When SrZrTeO6 (P312) (at p = 3 GPa) is calculated with r2SCAN, the mean electron mass is 0.58 m_e. When Al5PAs2Sb2 (I-4m2) is calculated with HSE06 (remark: doubtful: it includes the strain energy of another functional's geometry), the energy of formation is -0.47 eV/atom. Measurements on AgGaO2 (Pna21) find a volume of 13.59 Å³/atom (293 K, diffraction). We ran HSE06 on beta-AgGaO2 and found that its volume is 13.8 Å³/atom. When C4H8N2O2Se (P-1) is calculated with DD-r²SCANH, the computed smallest direct gap is 5.027 eV. We ran r2SCAN on VIr5 (Cmmm) and found that its density of states within about 0.2 eV of the Fermi level is 0.611 states/eV per atom. We ran PBEsol+DMFT on Cr2Ru3Sn (P4/mmm) and found that its largest lasting moment of a d shell in the paramagnet is 1.125 μB, its largest instantaneous moment of a d shell is 2.304 μB and its mass enhancement of the quasiparticles is 1.770. We ran PBEsol on Re4Fe7RhSi4 (P-43m) and found that its energy of formation is -0.08 eV/atom. We ran EAM (force field) on Ta3W2Mo4 (P-3m1) and found that its elastic constant C44 is 104.3 GPa, its Poisson's ratio (Hill average) is 0.309, its longitudinal speed of sound in a polycrystal is 5.178 km/s, its transverse speed of sound in a polycrystal is 2.720 km/s and its elastic Debye temperature is 356.4 K. We ran SevenNet-l3i5 (machine-learned potential) on Mg3Nb2Se8 (C2/m) and found that its volume is 26.2 Å³/atom. We ran SevenNet-0 (machine-learned potential) on CaIrAlO6 (P-31c) and found that its lowest optical phonon at the zone centre (negative if imaginary) is 57.42 cm⁻¹. When ZrTiSe2Te2 (P3m1) (at p = 4.5 GPa) is calculated with rev-vdW-DF2, the density of states within about 0.2 eV of the Fermi level is 0.387 states/eV per atom. We ran HSE06 on CuSbAs2 (I-42d) and found that its density of states within about 0.2 eV of the Fermi level is 0.021 states/eV per atom. When LaZnGe (P63/mmc) is calculated with r²SCAN+SOC, the volume is 23.1 Å³/atom. We ran r2SCAN on TaZrCoSi2 (C2/m) and found that its volume is 14.9 Å³/atom. When Mg2AgF5 (Cmcm) (+1% biaxial strain in the (001) plane) is calculated with HSE06, the longest distance from Ag to its first shell of neighbours is 2.449 Å and the strain normal to the (001) plane is -0.822 %. We ran PBEsol on UCu2P2O10 (C2/m) and found that its volume is 13.1 Å³/atom. When CoNi7B4 (Amm2) (under uniaxial strain of -1% in the [001] direction) is calculated with PBEsol, the density of states within about 0.4 eV of the Fermi level is 0.700 states/eV per atom, the spin polarisation near the Fermi level is -7.16 %, the largest spin moment on one atom is 0.503 μB, the energy relative to the unstrained cell is 0.986 meV/atom and the uniaxial stress, positive in tension is -3.857 GPa. We ran PET-OMat-S (machine-learned potential) on Pb2Mg2SSe3 (P4mm) (ε_biax = -1.5% in the (110) plane) and found that its energy relative to the unstrained cell is 4.507 meV/atom and its mean in-plane stress, positive in tension is -1.987 GPa. When AgCo (P4/mmm) is calculated with RPA@PBEsol (remark: doubtful: it includes the strain energy of another functional's geometry), the energy of formation is 0.39 eV/atom. We ran r2SCAN on Nb2MoRu4Ag (P4/mmm) (ε_biax = -3% in the (001) plane) and found that its volume is 15.2 Å³/atom. When K2TaNbO6 (Cm) is calculated with BEEF-vdW, the energy of formation is -2.65 eV/atom. We ran HSE06 on Pb2CdSSe2 (I4mm) (-0.8% biaxial strain in the (001) plane) and found that its computed smallest direct gap is 1.304 eV. Experiment gives MgAg2Cd (Fm-3m) a volume of 18.29 Å³/atom (diffraction). We ran r2SCAN on MgAg2Cd (P4/mmm) and found that its volume is 18.4 Å³/atom. When Au9Zn2Cu (Cmmm) is calculated with PBEsol, the energy of formation is -0.10 eV/atom. We ran r2SCAN on KCaClBr2 (Cmcm) and found that its hole mass (harmonic mean over directions) is 1.408 m_e, its shear modulus (Hill average) is 12.06 GPa, its Young's modulus (Hill average) is 30.78 GPa, its Poisson's ratio (Hill average) is 0.276 and its longitudinal speed of sound in a polycrystal is 3.620 km/s. We ran PBEsol on TiMn2Fe5 (I4/mmm) (ε_biax = -3% in the (001) plane) (remark: doubtful: it relaxed to a cell whose proportions differ from the given one's by over 8%) and found that its density of states within about 0.2 eV of the Fermi level is 1.015 states/eV per atom, its spin polarisation near the Fermi level is -11.09 %, its largest spin moment on one atom is 1.464 μB, its energy relative to the unstrained cell is 25.94 meV/atom and its mean in-plane stress, positive in tension is -13.24 GPa. We ran HSE06 on Sc2GeTe (P-3m1) and found that its density of states within about 0.4 eV of the Fermi level is 0.468 states/eV per atom. We ran r2SCAN on Mg4Pd3Cu (R-3m) and found that its volume is 15.6 Å³/atom. We ran rev-vdW-DF2 on Ge2Te3 (Pnma) and found that its volume is 30.5 Å³/atom. When MnAuF6 (R-3) is calculated with TM (remark: doubtful: it includes the strain energy of another functional's geometry), the energy of formation is -1.78 eV/atom. We ran r2SCAN on MgScRhPt (P4/nmm) and found that its density is 9.497 g/cm³ and its mean distance to the nearest neighbour is 2.743 Å. We ran LDA on Fe3B (I-42m) (ε_biax = -3.6% in the (100) plane) and found that its net moment is 0.99 μB/atom.